DFT results

Compound  Symmetry  Functional  Remark  Result  measured
zinc monoarsenide  #216  r2SCAN+rVV10  -  V/N 21.8 A^3/atom  ZnAs (Pbca): volume = 19.46 Å³/atom (100 K, diffraction)
Sc2ON  #141  r²SCAN  -  V/N 11.2 A^3/atom  -
B20 CoSi  P213  PBEsol, at 300 K with vibrations  -  atomic volume at room temperature with phonon contributions (PBEsol) 10.66 A^3/atom  -
SiOF2  #19  r2SCAN+rVV10  -  crystallographic density Dx 2.71 g/cm^3; crystal binding energy relative to isolated atoms 5.65 eV/atom  -
Cs2MnTe2  #72  r2SCAN+rVV10  -  splitting between the top two valence bands at the VBM 0.13 eV; minimum energy separation to the next conduction band for states near the CBM 0.10 eV; minimum VB1–VB2 splitting over states near the VBM 0.05 eV  -
HgAu2I4  #21  HSE  -  computed bandgap energy 1.57 eV  -
TiIrGa  #189  r²SCAN  -  crystallographic density Dx 11.44 g/cm^3; energy above the convex hull of competing phases -87 meV/atom; crystal binding energy relative to isolated atoms 5.75 eV/atom; total density of states (TDOS) at EF 0.14 per eV per atom  -
SmPaN2  #166  r²SCAN  -  crystallographic density Dx 10.89 g/cm^3; energy above the convex hull of competing phases 4 meV/atom; total density of states (TDOS) at EF 0.49 per eV per atom  -
KLi2PS4  #121  GW (G₀W₀@r2SCAN)  -  computed bandgap energy 4.61 eV  -
NaTiIr2  #225  r²SCAN  -  crystallographic density Dx 12.74 g/cm^3; energy above the convex hull of competing phases 420 meV/atom; crystal binding energy relative to isolated atoms 5.22 eV/atom; total density of states (TDOS) at EF 0.44 per eV per atom  -
GaGeSe  #164  r2SCAN+rVV10  -  electron band mass 0.11 m_e  -
TiO(C2O4)  #71  r2SCAN+rVV10  -  V/N 12.5 A^3/atom  -
AcNbO4  #88  r²SCAN  without LO-TO splitting  highest phonon wavenumber at q = 0 (without LO–TO splitting) 814 cm⁻¹  -
CuAlSi2P4  #31  r²SCAN  -  V/N 18.5 A^3/atom  -
lithium calcium germanate  #121  r2SCAN+rVV10  -  V/N 10.7 A^3/atom  volume = 10.89 Å³/atom (diffraction)
RbCu3Br2Cl2  #5  r²SCAN  -  computed bandgap energy 2.11 eV  -